Cr1 Nb1 Ni14 (P4/mmm) by PBEsol => lattice parameter a 4.976 angstrom, lattice parameter c 6.975 angstrom
P4 Zr7 (P-1) by r²SCAN => lattice parameter a 3.626 angstrom, b 8.128 angstrom, lattice parameter c 14.82 angstrom
TaIrSi (Pnma), Mo substituting for Ta, 1 in 8 by r²SCAN => lattice parameter a 6.387 angstrom, b 3.779 angstrom, lattice parameter c 7.261 angstrom, mean dopant-site bond length (CN = 15) 2.936 angstrom, change in average atomic volume -0.453 %
Ag2 Se1 Te2 (P-1), point defect S_Te, 1 of 14 replaced by PBEsol => lattice parameter a 4.124 angstrom, b 4.125 angstrom, lattice parameter c 8.797 angstrom, mean dopant-site bond length (CN = 4) 2.561 angstrom, change in average atomic volume -1.170 %
Cu7 Pt4 Rh1 (P-3m1), point defect Ag_Pt (site 1 of 2), 6.25% Ag doping by r²SCAN => lattice parameter a 2.691 angstrom, lattice parameter c 25.29 angstrom, mean dopant-site bond length (CN = 12) 2.689 angstrom, change in average atomic volume 0.191 %
TiMn2 (Fd-3m) by r²SCAN (remark: doubtful) => lattice parameter a 6.799 angstrom
B6 C1 (R-3m), point defect Ga_B (next to 1 C), 1 of 48 replaced by r²SCAN => lattice parameter a 5.609 angstrom, lattice parameter c 12.22 angstrom, average distance from the impurity site to its closest neighbour 1.789 angstrom, change in average atomic volume 2.092 %
Nb3 S6 Ti1 (P6322) by r²SCAN => lattice parameter a 5.788 angstrom, lattice parameter c 12.50 angstrom; vs experiment: a = 5.743, c = 12.416 Å (single crystal, single-crystal X-ray diffraction)
Co7 Rh3 (P-6m2), point defect Ni_Rh (site 1 of 2), 11.1% Ni doping by PBEsol => lattice parameter a 2.556 angstrom, lattice parameter c 20.28 angstrom, mean dopant-site bond length (CN = 12) 2.543 angstrom, change in average atomic volume -1.182 %
Bi2Sb2S3Te3, Cd substituting for Bi in a sheet, 1 in 4 by r²SCAN => lattice parameter a 4.148 angstrom, b 7.088 angstrom, out-of-plane distance between the outermost atoms 7.764 angstrom, mean dopant-site bond length (CN = 6) 3.054 angstrom, relative variation of the area per atom -0.511 %
Tl4SiS4 (Cc), Cd substituting for Tl (site 1 of 4), 12.5% Cd by r²SCAN => lattice parameter a 13.36 angstrom, b 11.06 angstrom, lattice parameter c 7.439 angstrom, mean dopant-site bond length (CN = 9) 3.275 angstrom, change in average atomic volume -1.530 %
Sr6GeN2 (C2/m) by r²SCAN => lattice parameter a 13.45 angstrom, b 5.334 angstrom, lattice parameter c 9.414 angstrom, volumetric mass density 3.649 g/cm3, ⟨d_NN⟩ 2.626 angstrom, β angle of the conventional unit cell 122.4 deg
Y4InSnC2 (P-6m2), Pb substituting for In, 1 in 4 by r²SCAN => lattice parameter a 3.632 angstrom, lattice parameter c 15.94 angstrom, mean dopant-site bond length (CN = 12) 3.530 angstrom, change in average atomic volume 0.128 %
Fe1 Mn4 Ni15 (P4/mmm), point defect Al_Ni (site 1 of 6), 6.67% Al doping by PBEsol => lattice parameter a 3.538 angstrom, lattice parameter c 17.42 angstrom, mean dopant-site bond length (CN = 12) 2.489 angstrom, change in average atomic volume 1.426 %
ZrAg2Si2 (Fmmm) by r²SCAN => lattice parameter a 5.529 angstrom, b 5.516 angstrom, lattice parameter c 11.15 angstrom, volumetric mass density 7.095 g/cm3, ⟨d_NN⟩ 2.519 angstrom, average nearest-neighbor distance around Ag (CN = 8) 2.664 angstrom
tantalum disilicide (P3212), point defect Ni_Ta, 1 of 9 replaced by r²SCAN => lattice parameter a 4.738 angstrom, lattice parameter c 6.575 angstrom, change in average atomic volume -1.031 %
In3 Mg1 Sr1 (I-4m2), point defect Pb_In (5-fold site), 1 of 15 replaced by r²SCAN => lattice parameter a 4.720 angstrom, lattice parameter c 12.67 angstrom, mean dopant-site bond length (CN = 5) 2.988 angstrom, change in average atomic volume 0.985 %
ordered Mg0.5Cd0.25Hg0.25Te (I-4) by r²SCAN => lattice parameter a 6.503 angstrom, lattice parameter c 13.06 angstrom, volumetric mass density 5.243 g/cm3, ⟨d_NN⟩ 2.806 angstrom, average nearest-neighbor distance around Te (CN = 4) 2.820 angstrom
Cl6 K1 Li1 Mn1 (P312) by HSE06 => lattice parameter a 6.360 angstrom, lattice parameter c 6.910 angstrom, volumetric mass density 2.152 g/cm3, ⟨d_NN⟩ 2.409 angstrom, shortest nearest-neighbor distance 2.279 angstrom
Au1 Ba1 Sb1 (P63/mmc), point defect Rb_Ba, 1 of 8 replaced by r²SCAN => lattice parameter a 4.758 angstrom, lattice parameter c 9.632 angstrom, mean dopant-site bond length (CN = 12) 3.679 angstrom, change in average atomic volume 0.453 %
Sn1 Yb1 Zn1, slab model of the (11-20) surface, ca. 9 Å thick by PBEsol => lattice parameter a 7.188 angstrom, b 7.964 angstrom, ⟨d_NN⟩ 2.791 angstrom, out-of-plane distance between the outermost atoms 7.181 angstrom
In1 La1 Sr1 (P63/mmc) by r²SCAN => lattice parameter a 5.700 angstrom, lattice parameter c 7.398 angstrom
h-BN (P63/mmc), Zn substituting for B, 1 in 24 by r2SCAN+rVV10 => lattice parameter a 2.514 angstrom, lattice parameter c 6.696 angstrom, mean dopant-site bond length (CN = 3) 1.868 angstrom, change in average atomic volume 3.689 %
SrPd4Si4 (I4/m) by r²SCAN => lattice parameter a 8.347 angstrom, lattice parameter c 4.599 angstrom, volumetric mass density 6.485 g/cm3, ⟨d_NN⟩ 2.515 angstrom, shortest nearest-neighbor distance 2.429 angstrom